Computed values

[r²SCAN] tetragonal Al2Mn4MoTa (space group P4/mmm, #123): volume = 15 Å³ per atom
[r2SCAN+rVV10] monoclinic Ti4Tl2O9 (space group C2/m, #12): volume = 14 Å³ per atom; vs measured: volume 13.78 Å³/atom (diffraction)